Measurements on InP (F-43m) find a highest zone-centre phonon of 304 cm⁻¹ (at room temperature, by Raman scattering, on a single crystal). BLYP gives zinc-blende InP (space group F-43m) (remark: without LO-TO splitting) a highest Γ-point phonon frequency of 267 cm⁻¹.
Experiment gives In2BP3O12 (P63/m) a = 8.17, c = 7.737 Å (293 K, diffraction). revTPSS gives In2BP3O12 (space group P63/m) a lattice parameter a of 8.267 Å and a unit cell dimension c of 7.857 Å.
r2SCANh gives magnesium ferrite (space group Imma) a calculated Eg of 2.1 eV.
Measurements on V2O5 (Pmmn) find a smallest direct gap of 2.3 eV (powder, diffuse reflectance). rev-vdW-DF2 gives alpha-vanadium pentoxide a calculated smallest direct band-gap energy Eg,dir of 2.04 eV.
As measured, LuNi2B2C (I4/mmm) has a C33 of 306.8 GPa (77 K, ultrasonic phase method), a C44 of 59.7 GPa (77 K, ultrasonic phase method) and a C66 of 157.1 GPa (77 K, ultrasonic phase method). B3LYP predicts that lutetium nickel borocarbide (space group I4/mmm) has a C33 of 262 GPa, a C44 of 58.7 GPa and a C66 of 109 GPa.
Experimentally, LiH (Fm-3m) has a = 4.08 Å (NaCl type, 298 K). HSEsol predicts that B1 lithium hydride has a lattice parameter a of 3.971 Å.
As measured, TiBr4 (Pa-3) has a formation enthalpy of -616.5 kJ/mol, or -1.278 eV/atom (powder, 298.15 K, calorimetry of the direct reaction of titanium with bromine). r2SCAN predicts that cubic titanium tetrabromide has an enthalpy of formation of -1.4 eV per atom.
In experiments on Ga2SnGeS6 (Fdd2), a = 7.229, b = 45.366, c = 11.607 Å (298 K, diffraction, on the paper's own axes). PBEsol predicts that Ga2SnGeS6 (space group Fdd2) has a lattice parameter a of 7.180 Å, a unit cell dimension b of 44.633 Å and a unit cell dimension c of 11.723 Å.
Experimentally, LuIr (Pm-3m) has a volume of 18.46 Å³/atom (diffraction). vdW-DF3-opt2 predicts that B2 LuIr (space group Pm-3m) has a volume per atom of 18 Å3/atom.
Experiment gives NiS2 (Pa-3) a bulk modulus of 109 GPa (vaesite, linear P-V fit to 4 GPa, static compression). PET-OMat, Reuss's bound at 300 K, on a structure that the potential relaxed and DFT didn't predicts that pyrite-type nickel disulfide has a bulk modulus B0 of 87 GPa.
BEEF-vdW predicts that SrHI3O9 (space group P21/c) has a volume per atom of 17 Å3/atom.
Experimentally, ZrI3 (Pmmn) has a = 6.679, b = 12.594, c = 7.292 Å (293 K, diffraction, on the paper's own axes). optB86b-vdW gives zirconium triiodide (space group Pmmn) a lattice parameter a of 6.488 Å, a unit cell dimension b of 12.594 Å and a unit cell dimension c of 7.275 Å.
As measured, ZnAs2 (P21/c) has a formation enthalpy of -73.61 kJ/mol (emf of a molten-salt cell). vdW-DF3-opt2 gives monoclinic zinc diarsenide an enthalpy of formation of -0.1 eV per atom.
optB86b-vdW predicts that Zr2InC MAX phase (space group P63/mmc) has a volume per atom of 18 Å3/atom.
In the lab, Cs2Cd3Te4 (Ibam) shows a band gap of 2.45 eV (direct). HSE06 predicts that Cs2Cd3Te4 (space group Ibam) (on the r2SCAN+rVV10 structure) has a calculated Eg of 2.5 eV.
Measurements on CsBi2 (Fd-3m) find a = 9.76 Å (C15 Cu2Mg type). LAK gives Laves phase CsBi2 (space group Fd-3m) a lattice parameter a of 10.022 Å.
SCAN gives Nd3Ga3Ge2O10S3 (space group P-62c) an enthalpy of formation of -2.3 eV per atom.
rVV10 gives α-dicobalt silicide a Co spin moment of 0.42 μB.
optB86b-vdW predicts that orthorhombic terbium manganite has an enthalpy of formation of -2.9 eV per atom.
PBE gives bismuth telluroiodide (space group P3m1) (remark: the highest polar mode's) a TO phonon frequency at Γ of 145 cm⁻¹.
Measurements on TeCl4 (C2/c) find a volume of 29.59 Å³/atom (173 K, diffraction). PBEsol gives tellurium tetrachloride (space group C2/c) a volume per atom of 33 Å3/atom.
In the lab, V2C (β, hexagonal, P63/mmc) shows a formation enthalpy of -147.4 kJ/mol (298 K). BLYP predicts that divanadium carbide (space group Pbcn) has an enthalpy of formation of -0.4 eV per atom.
Experimentally, YVO4 (I41/amd) has a band gap of 3.8 eV (zircon, single crystal, optical absorption and reflectance). an optimally tuned hybrid with spin-orbit coupling gives yttrium orthovanadate (space group I41/amd) (geometry optimized with r2SCAN) a calculated Eg of 5.2 eV.
In the lab, Mn2VAl (Fm-3m) shows a saturation moment per atom of 0.485 μB (full Heusler, 5 K, magnetisation). optB88-vdW predicts that Heusler Mn2VAl (space group Fm-3m) has a net spin moment of 0.5 μB per atom.
Experiment gives RhGa3 (Cmc21) a volume of 15.56 Å³/atom (diffraction). PBE+D3 gives RhGa3 (space group P42/mnm) a volume per atom of 17 Å3/atom.
As measured, Fe2O3 (R-3c) has an ordered moment of 5 μB (α, corundum, for Fe, approximate, neutron diffraction). r2SCAN+D4 gives α-ferric oxide a Fe spin moment of 3.69 μB.
When SmPd2Al3 (P6/mmm) is measured, the volume is 17.76 Å³/atom (diffraction). RPBE predicts that SmPd2Al3 (space group P6/mmm) has a volume per atom of 19 Å3/atom.
When Na2B8O13 (P21/c) is measured, the formation enthalpy is -5902.8 kJ/mol (298 K). HSE06 gives Na2B8O13 (space group P21/c) an enthalpy of formation of -2.5 eV per atom.
As measured, MgH2 (P42/mnm) has a volume of 10.27 Å³/atom (diffraction). PBE gives α-magnesium hydride a volume per atom of 10 Å3/atom.
PBE0 predicts that scheelite-type BaMoO4 (space group I41/a) (remark: of the electrons alone, at long wavelengths) has an optical refractive index of 1.79 and a birefringence of 0.00886.
r2SCANh gives delafossite cuprous ferrite (space group R-3m) a calculated smallest direct band-gap energy Eg,dir of 1.70 eV.
Measurements on MgTiO3 (R-3) find a bulk modulus of 161 GPa (single crystal, high-pressure single-crystal X-ray diffraction). RPA predicts that geikielite (magnesium titanate) (geometry optimized with r2SCAN) has a bulk modulus B0 of 176 GPa.